First-principles data

r2SCAN+rVV10 run on Lu₂PtTe₂ (space group R3̄m, #166) finished: net magnetic moment = 0.00 μB per atom
r2SCAN meta-GGA run on Pr₂₃Os₇Cd₄ (space group P6₃mc, #186) finished: resistivity times mean free path = 71.6 10⁻¹⁶ Ω m², resistivity times mean free path, along the best axis = 67.7 10⁻¹⁶ Ω m², resistivity times mean free path, along the worst axis = 80.8 10⁻¹⁶ Ω m², spin polarisation of the current, negative for the minority spin = 0.00 %
G0W0 from PBEsol run on Fe₄CoCu (space group P3m1, #156) finished: lifetime of electrons at 2 eV by G0W0 from PBEsol = 3.3 fs, inelastic mean free path of electrons at 2 eV by G0W0 from PBEsol = 0.9 nm, inelastic mean free path of electrons at 5 eV by G0W0 from PBEsol = 1.1 nm, lifetime of holes at 2 eV by G0W0 from PBEsol = 3.8 fs, inelastic mean free path of holes at 2 eV by G0W0 from PBEsol = 0.5 nm, ratio of majority to minority electrons' paths at 2 eV by G0W0 from PBEsol = 32.1
r2SCAN meta-GGA run on cubic VFeSb finished: shear modulus = 44 GPa, Young's modulus = 108 GPa
r2SCAN+rVV10 run on CsSbP2S6 (space group P3), (10-10) surface (remark: perhaps lowered by a distortion) finished: surface energy = 0.27 J/m²
ensemble Monte Carlo (on r2SCAN's valleys corrected by HSE06) run on BeB2Se4 (space group I-4), bands: hse06, direction: slowest, kelvin: 300, field: 100, length: 50 finished: electron mobility along the field by Monte Carlo, in the slowest direction = 590 cm²/(V s)
r2SCAN's bands fitted to HSE06's (with spin-orbit coupling) run on Tl3GeTe3 (space group R-3), temperature: 600, bands: hse06, doping: 19 finished: band gap of the bands used, in HSE06 with spin-orbit coupling, negative for an overlap = 1.18 eV
r2SCAN meta-GGA run on (112̄2) hexagonal zirconium(II) oxide surface (space group P6̄2m, #189) finished: surface energy = 1.77 J/m²
r2SCAN meta-GGA run on CuFeSe2 (space group P-42m) finished: density = 5.36 g/cm³, energy above competing phases = -21 meV/atom, cohesive energy = 3.79 eV/atom [expt.: CuFeSe2 (eskebornite, Pm-3m): density 5.44 g/cm³ (calculated from X-ray cell)]
r2SCAN meta-GGA run on SrCdO₂ (space group R3̄m, #166) finished: calculated band gap = 2.27 eV
r2SCAN meta-GGA run on VO₂ (vanadium(IV) oxide) (space group P3̄m1, #164) finished: density = 4.08 g/cm³, energy above competing phases = 216 meV/atom, cohesive energy = 5.87 eV/atom, states at Fermi level = 0.58 per eV per atom [expt.: VO2 (P21/c): density 4.65 g/cm³ (specific gravity), cohesive energy 5.96 eV per atom (heats of formation)]
r2SCAN meta-GGA run on Sm₃Si₆N₁₁ (space group P4bm, #100) finished: bulk modulus = 159 GPa
HSE06 hybrid DFT run on LaOSe (space group I4₁/acd, #142) finished: calculated least direct gap = 2.28 eV
r2SCAN+rVV10 run on Zn₃SiAs₂Se₂ (space group P4̄m2, #115), temperature: 300 finished: lattice thermal conductivity in its best direction at 300 K by the Boltzmann equation in r2SCAN = 17.89 W/(m K), mean lattice thermal conductivity with one isotope of each element at 300 K by the Boltzmann equation in r2SCAN = 16.76 W/(m K), share of the heat-carrying phonons' scattering that is by four-phonon collisions at 300 K by the Boltzmann equation in r2SCAN = 11.9 %, free path beyond which half of the heat is carried at 300 K by the Boltzmann equation in r2SCAN = 182.3 nm, lattice thermal conductivity along a at 300 K by the Boltzmann equation in r2SCAN = 17.89 W/(m K), lattice thermal conductivity along b at 300 K by the Boltzmann equation in r2SCAN = 17.89 W/(m K)
r2SCAN meta-GGA run on Nb₃WTe₆Se₂ (space group Imm2, #44) finished: spin polarisation of the current, negative for the minority spin = 0.00 %, lowest plasma frequency of any direction = 0.57 eV, highest plasma frequency of any direction = 3.04 eV, resistivity times mean free path = 28.1 10⁻¹⁶ Ω m², resistivity times mean free path, along the best axis = 15.0 10⁻¹⁶ Ω m², resistivity times mean free path, along the worst axis = 340.0 10⁻¹⁶ Ω m²
HSE06+D3 run on GaSbCl₆ (space group P2₁/c, #14) finished: volume = 28.2 Å³ per atom [expt.: volume 29.48 Å³/atom (diffraction)]